First-principles data

1. monoclinic BaS₄Ti (space group C2/c): HISS computed VBM–CBM gap 2.69 eV
2. FeIn2S4 (space group I-42m), (101) surface, 14.8 Å film: HSE06 (remark: doubtful) computed VBM–CBM gap 1.43 eV; vs measured: bulk FeIn2S4 (alloy, Fd-3m): band gap = 1.38 eV (300 K, optical transmission)